GGA-PBE gives Tb2Fe3GaSn4 in Cmc2_1, #36 a volume of 20.2 Å³ per atom.
GGA-PBE predicts that CsNbO3 (cesium niobate) in R3m, #160 (remark: without LO-TO splitting) has a top optical phonon of 682 cm⁻¹.
WC gives Na2Mn3NbO8 in R-3m, #166 (remark: not the ground state) a net moment of 0.84 μB per atom.
HSE06 predicts that a 2D slab of Sb2Te3 (antimony telluride) (+0.5% equibiaxial in-plane strain) has an ionization potential of 5.33 eV.
GGA-PBEsol predicts that CaV4O8 in R-3m, #166 has an energy of formation of -2.53 eV per atom.
HSE06@PBE gives β-sodium disulfide a computed smallest direct gap of 2.329 eV.
PBE0@PBE predicts that Os2Si3 (osmium sesquisilicide) in Pbcn, #60 (+3% equibiaxial strain in (001), other strain components zero) has a computed band gap of 2.49 eV. In experiments on unstrained Os2Si3 (Pbcn), the band gap is 2.3 eV (direct, approximate).
r²SCAN gives LiYFeF6 in Cc, #9 a largest spin moment on one atom of 3.710 μB.
GGA-PBE predicts that MgTaReZn in F-43m, #216 has a density of states within about 0.2 eV of the Fermi level of 0.489 states/eV per atom and a mean Fermi velocity of 5.612 10⁵ m/s.
GGA-PBE predicts that ErMn12C6 in R-3m, #166 has a volume of 9.8 Å³ per atom.
PBE+D3 predicts that Al5SbAs4 in R3m, #160 (remark: doubtful: it includes the strain energy of another functional's geometry) has an energy of formation of -0.45 eV per atom.
GGA-PBEsol gives K3Cl2Br in P3m1, #156 (remark: doubtful: it includes the strain energy of another functional's geometry) an energy relative to the P-6m2 order with 38% unlike pairs of -1.550 meV/atom.
GGA-PBEsol predicts that Ru2CoNiAl4 in Cmmm, #65 (-2% isotropic strain within the (001) plane) has a density of states within about 0.2 eV of the Fermi level of 0.495 states/eV per atom, an energy relative to the unstrained cell of 11.18 meV/atom and a mean in-plane stress, positive in tension of -7.090 GPa.
HSE06 predicts that a 2D slab of SnGeBi4Te8 has a computed smallest direct gap of 1.297 eV.
r²SCAN gives cubic perovskite strontium hafnate a lowest optical phonon at the zone centre (negative if imaginary) of 43.85 cm⁻¹.
GGA-PBE predicts that Hf3TiO8 in P4/mmm, #123 has a volume of 10.7 Å³ per atom.
r²SCAN predicts that MgVO3 in Cmcm, #63 has an energy of formation of -2.86 eV per atom.
GGA-PBEsol gives MgCd3O4 in P3m1, #156 a volume of 15.1 Å³ per atom.
GGA-PBE gives GaBP2 in R3m, #160 an elastic constant C13 of 43.65 GPa, an elastic constant C33 of 266.3 GPa, an elastic constant C44 of 72.40 GPa, a Poisson's ratio (Hill average) of 0.197, a Vickers hardness (empirical estimate) of 11.79 GPa and a longitudinal speed of sound in a polycrystal of 7.503 km/s.
GGA-PBE gives Cu2InAlO4 in P2/m, #10 (-2.4% isotropic strain within the (001) plane) a computed smallest direct gap of 1.073 eV.
GGA-PBEsol gives BaK2S2 in P-3m1 a computed band gap of 2.69 eV.
MACE-MPA-0 (machine-learned potential) gives cubic lanthanum cobaltite in Pm-3m, #221 (under an applied pressure of 2.5 GPa) a volume of 11.5 Å³ per atom. When LaCoO3 (Pm-3m) at ambient pressure is measured, the volume is 11.15 Å³/atom (diffraction).
GGA-PBE predicts that LiGe in Immm, #71 has a volume of 20.5 Å³ per atom. When LiGe (I41/a) is measured, the volume is 17.23 Å³/atom (293 K, diffraction).
PW91 predicts that ZrSn2SiO8 in P3m1 (remark: doubtful: it includes the strain energy of another functional's geometry) has an energy of formation of -1.91 eV per atom.
GFN1-xTB (tight binding) predicts that B20 cobalt monosilicide in P2_13, #198 (under uniaxial strain of +2% in the [001] direction, other dimensions fixed) (remark: without LO-TO splitting) has a top optical phonon of 397 cm⁻¹. Experimentally, unstrained CoSi (P213) has a highest zone-centre phonon of 420 cm⁻¹ (single crystal, infrared reflectivity).
r²SCAN predicts that MgCd2Se3 in Cmc2_1, #36 (keeping the MgCd2S3 lattice) has a mean distance to the nearest neighbour of 2.482 Å and a mean distance from the Se site to its 4 nearest neighbours of 2.515 Å.
GGA-PBE predicts that InAlP2 in P-4m2, #115 (-0.8% isotropic strain within the (001) plane) has an energy relative to the unstrained cell of 1.095 meV/atom and a mean in-plane stress, positive in tension of -0.863 GPa.
LDA gives WMo in P2_1/m, #11 an energy of formation of 0.00 eV per atom.
CHGNet 0.3.0 (machine-learned potential) gives Cu3In2AlO6 in C2/m, #12 (under uniaxial strain of +2% in the [100] direction, other dimensions fixed) an energy relative to the unstrained cell of 4.830 meV/atom and a uniaxial stress, positive in tension of 5.835 GPa.
GGA-PBE predicts that TaPbSe2 in P-6m2, #187 has a lattice constant a of 3.482 Å, a lattice constant c of 9.509 Å, a density of 9.083 g/cm³, a mean distance to the nearest neighbour of 2.730 Å, a shortest distance from Se to its first shell of neighbours of 2.609 Å and a longest distance from Se to its first shell of neighbours of 2.609 Å. Experiment gives it a = 3.45, c = 9.35 Å (alpha phase, hexagonal, X-ray diffraction).
LDA gives SrRuO3 in Imma a net moment of 0.29 μB per atom. When SrRuO3 (perovskite) is measured, the saturation moment per atom is 0.32 μB (approximate, ground state).
rev-vdW-DF2 gives BN (boron nitride) in P6_3/mmc, #194 (relaxed from the NiAs structure type) an energy relative to the P63/mmc structure of 1763 meV/atom.